GFN1-xTB (tight binding) run on tetragonal SnSi5N8 (space group I-4, no. 82) finished: elastic Debye temperature = 640.3 K
PET-OMat-S (machine-learned potential) run on tetragonal NbCrMo6 (space group P4/mmm, no. 123) finished: volume = 15.6 Å³ per atom
MS-PBEl run on tetragonal Sc5Pt4Zn (space group P4/mmm, no. 123) (remark: doubtful: it includes the strain energy of another functional's geometry) finished: energy of formation = -1.09 eV per atom
PET-OMAD-S (machine-learned potential) run on Pd5AuBi4 (space group Immm) finished: volume = 20.7 Å³ per atom
PBEsol run on monoclinic Pd4AuIn (space group C2/m, no. 12), +1.6% equibiaxial strain in (001), other strain components zero finished: density of states within about 0.2 eV of the Fermi level = 0.505 states/eV per atom, energy relative to the unstrained cell = 9.268 meV/atom, mean in-plane stress, positive in tension = 5.747 GPa
r2SCAN run on rhombohedral ScInN2 (space group R-3m, no. 166) finished: density = 6.458 g/cm³, mean distance to the nearest neighbour = 2.278 Å, lattice constant a = 3.265 Å, lattice constant c = 15.69 Å, mean distance from the In site to its 6 nearest neighbours = 2.328 Å
PBEsol+DMFT run on orthorhombic FeCu2 (space group Fmmm, no. 69) (remark: not the ground state) finished: largest lasting moment of a d shell in the paramagnet = 2.047 μB, largest instantaneous moment of a d shell = 2.451 μB
SevenNet-0 (machine-learned potential) run on hexagonal Ti5BSn3 (space group P63/mcm, no. 193) finished: volume = 17.3 Å³ per atom
SCAN run on trigonal PbGeSi (space group P-3m1, no. 164), +1.2% isotropic strain within the (0001) plane finished: theoretical band gap = 0.00 eV
r2SCAN-L run on orthorhombic HHgOF (space group Pmn21, no. 31) finished: theoretical band gap = 0.50 eV
PBEsol run on tetragonal Ta2IrGe2 (space group P4/mbm, no. 127) finished: volume = 15.8 Å³ per atom
PBEsol+D3(BJ) run on Hf2NbMo3 (space group R-3m) finished: lowest optical phonon at the zone centre (negative if imaginary) = 143.2 cm⁻¹
PBEsol run on trigonal KNiGaF6 (space group P312, no. 149) finished: net moment = 0.22 μB per atom
HSE06+D3 run on orthorhombic VNO2Cl6 (space group Cmmm, no. 65) finished: theoretical band gap = 1.79 eV
r2SCAN+rVV10 run on trigonal carbon diselenide (space group P-3m1, no. 164) finished: density = 5.613 g/cm³, mean distance to the nearest neighbour = 2.250 Å, lattice constant a = 3.087 Å, lattice constant c = 6.091 Å, shortest distance from C to another atom = 2.250 Å
r2SCAN run on In4B2As5Sb (space group P3m1) finished: shear modulus (Hill average) = 26.02 GPa, Young's modulus (Hill average) = 68.56 GPa, elastic constant C11 = 86.96 GPa, elastic constant C12 = 48.45 GPa, elastic constant C13 = 37.41 GPa, elastic constant C33 = 154.2 GPa
DD-RSH-CAM run on 2H-tungsten diselenide, shear strain of +3.38% between the [1-100] and [11-20] directions finished: onset of strong absorption (10 per μm) = 2.095 eV, reflectance at 589 nm = 38.70 %, refractive index at 589 nm = 4.232, extinction coefficient at 589 nm = 0.492, refractive index at 193 nm = 2.286, extinction coefficient at 193 nm = 2.683 [experimental value: unstrained WSe2 (P63/mmc): refractive index 4.5 (at 589 nm, only one index listed)]
r2SCAN run on cubic iron monoaluminide (space group Pm-3m, no. 221) finished: net moment = 0.39 μB per atom
r2SCAN run on orthorhombic Al2NbB4 (space group Immm, no. 71) finished: volume = 9.6 Å³ per atom
HSE06+D3 run on monoclinic SbAs3Se6 (space group P21/m, no. 11), -1.6% strain applied along the [100] axis finished: theoretical band gap = 0.88 eV
GLLB-SC run on Ca2HgC3N6 (space group C2/m), on the lattice of Cd2HgC3N6 finished: theoretical smallest direct gap = 3.351 eV
PBEsol run on tetragonal Nb2Mg (space group I4/mmm, no. 139) finished: elastic Debye temperature = 336.2 K
LDA run on tetragonal dichromium boride (space group I4/mcm, no. 140), pressurized to 4.5 GPa finished: theoretical band gap = 0.00 eV [experimental value: Cr2B (tetragonal, I4/mcm) at ambient pressure: band gap 0 eV (metallic, no gap)]
SevenNet-0+D3(BJ) (machine-learned potential) run on tetragonal Pb2SnTiO6 (space group P4/mmm, no. 123) finished: lowest optical phonon at the zone centre (negative if imaginary) = -185.3 cm⁻¹
OFR2 run on trigonal ZrNbInC (space group P-3m1, no. 164) finished: energy of formation = -0.68 eV per atom
SevenNet-0 (machine-learned potential) run on Ca4Hf3O10 (space group I4/mmm) (remark: without LO-TO splitting) finished: top optical phonon = 795 cm⁻¹
PBEsol run on orthorhombic Fe2CoCuB4 (space group Imm2, no. 44), -0.8% strain applied along the [100] axis finished: density of states within about 0.2 eV of the Fermi level = 0.517 states/eV per atom, spin polarisation near the Fermi level = -39.00 %, largest spin moment on one atom = 0.864 μB, energy relative to the unstrained cell = 0.445 meV/atom, uniaxial stress, positive in tension = -2.075 GPa
HSE06+D3 run on monoclinic RhTeCl (space group C2/m, no. 12), shear strain of +3.6% between the [001] and [010] directions finished: theoretical smallest direct gap = 1.789 eV, hole mass (harmonic mean over directions) = 1.441 m_e, energy relative to the unstrained cell = 3.028 meV/atom, shear stress = 1.153 GPa [experimental value: unstrained RhTeCl (C2/m): band gap 0.7 eV (295 K, transmission EELS excitation onset)]
HLE16 run on ZnHgS2 (space group P21/m) finished: theoretical band gap = 1.97 eV
PBEsol run on cubic GdO2 (space group Fm-3m, no. 225) finished: density of states within about 0.2 eV of the Fermi level = 0.715 states/eV per atom, mean Fermi velocity = 2.492 10⁵ m/s, spin polarisation near the Fermi level = 99.99 %, shear modulus (Hill average) = 39.86 GPa, Young's modulus (Hill average) = 109.6 GPa, largest spin moment on one atom = 6.709 μB
rev-vdW-DF2 run on SrBi2O4 (space group C2/m), -3% biaxial strain in the (100) plane finished: volume = 17.5 Å³ per atom
GFN1-xTB (tight binding) run on Cu4CdHgBr8 (space group Amm2) (remark: doubtful) finished: hole mass (harmonic mean over directions) = 3.619 m_e